DFT results

Task: estimate the r²SCAN+rVV10 result for monoclinic ZnAgCsTe2 (space group P2_1/c) (temperature: 300).
Answer: LTC in the direction of easiest heat flow at room temperature from the phonon Boltzmann equation at the r2SCAN level 0.53 W/(m·K), average lattice thermal conductivity κL at room temperature without isotope scattering (Boltzmann transport equation, r2SCAN) 0.47 W/(m·K), r2SCAN BTE 4ph share of heat-carrying phonon scattering at room temperature 20 % and phonon MFP at 50% of cumulative κL at room temperature from the Boltzmann transport equation with r2SCAN 19.0 nm

In the lab, Y2O3 (Ia-3) shows a volume of 14.91 Å³/atom (diffraction).
Task: estimate the r2SCAN result for bixbyite Y2O3.
Answer: V/N 14.9 Å^3/atom

Q: What does r²SCAN+D4 give for orthorhombic Zn3Te2I2 (space group Pmn2_1) (remark: or more)?
A: The effective hole mass mh* along the direction of largest mass is 50 mₑ.

Task: estimate the r²SCAN+rVV10, for the best-conducting or the mean polarisation result for cubic ZnCa2Te (space group Fm-3m).
Answer: first plasmon energy Ep (best-conducting or mean polarisation) 3.65 eV

Q: What does r2SCAN give for tetragonal Ba9H4F14 (space group I4mm)?
A: The highest Γ-point phonon frequency without LO–TO splitting is 861 cm^-1, the phonon frequency ω of the strongest Raman-active mode with 700 < ω < 1400 cm⁻¹ is 781 cm^-1, the differential Raman cross-section per unit volume of the most intense peak between 700 and 1400 cm⁻¹ is 37.0 10⁻⁹ per cm and steradian, the differential Raman cross-section per unit volume summed over all non-LO lines between 700 and 1400 cm⁻¹ is 60.8 10⁻⁹ per cm and steradian and the fraction of the full spectrum's integrated Raman intensity due to the strongest line from 700 to 1400 cm⁻¹ is 37 %.

Q: What does r2SCAN give for rhombohedral Pt2KSe3 (space group R-3m)?
A: The ε_inf is 9.11.

Q: What does r²SCAN+rVV10 give for tetragonal ZnCuKS2 (space group I-4m2)?
A: The V/N is 19.5 Å^3/atom.

Task: estimate the r2SCAN result for tetragonal Ni2ScSi3 (space group I4/mmm).
Answer: volumetric mass density 4.87 g/cm³, atomisation energy per atom 5.23 eV/atom and electronic DOS g(EF) 0.373 per eV per atom

Task: estimate the r2SCAN result for orthorhombic AuNiSr4 (space group Pmc2_1).
Answer: V/N 33.3 Å^3/atom

Task: estimate the r2SCAN result for orthorhombic CuCa2H3 (space group Immm).
Answer: net spin moment 0.00 μ_B/atom

Task: estimate the r²SCAN+rVV10 result for rhombohedral HeBiCl3 (space group R3c).
Answer: V/N 25.4 Å^3/atom

Task: estimate the r²SCAN, from the optical spectrum result for cubic GaSr (space group Pm-3m) (wavelength: 633, thickness: 10).
Answer: ħω_p (Drude) 5.79 eV

Q: What does r2SCAN give for KPt5(CN)11 (space group C2)?
A: The V/N is 18.8 Å^3/atom.

Q: What does r2SCAN give for cubic AuRb2 (space group Fm-3m)?
A: The V/N is 47.5 Å^3/atom.

Task: estimate the the Bethe-Salpeter equation (on r²SCAN's bands, from G0W0's gap) result for orthorhombic PdF4 (space group Fdd2) (gap: G0W0).
Answer: calculated optical gap (first bright exciton, based on the G₀W₀ band gap) 1.76 eV

Q: What does r2SCAN give for Zr3Re2 (space group I4/mmm)?
A: The heat of formation is -0.21 eV/atom.

Q: What does r²SCAN+rVV10 give for Ga4SnS4 (space group Pa-3)?
A: The heat of formation is -0.69 eV/atom.

Q: What does PBEsol give for rhombohedral Li2ThC3N6 (space group R32)?
A: The volumetric mass density is 3.98 g/cm³.

Q: What does r2SCAN give for xenotime-type LuPO4?
A: The CBM effective mass is 0.48 mₑ.

Q: What does PBE give for cubic GaNiSi (space group F-43m) (wavelength: 532, thickness: 10)?
A: The CIELAB chroma is 18, the solar absorption efficiency of a flat surface is 35 %, the VLT of a 10 nm film is 23 % and the spectral bandwidth of optical hyperbolicity is 0.00 eV.

Q: What does r2SCAN give for monoclinic AlSr2SbO6 (space group C2/m)?
A: The net spin moment is 0.00 μ_B/atom.

Task: estimate the HSE06 result for monoclinic WAlO4 (space group C2/m).
Answer: calculated band-gap energy 2.34 eV

Q: What does r²SCAN+rVV10 give for orthorhombic Be2MgBr6 (space group Pmm2) (remark: without LO-TO splitting)?
A: The highest Γ-point phonon frequency is 554 cm^-1.

Q: What does r2SCAN give for Mo5Si3C (space group P63/mcm)?
A: The V/N is 13.3 Å^3/atom.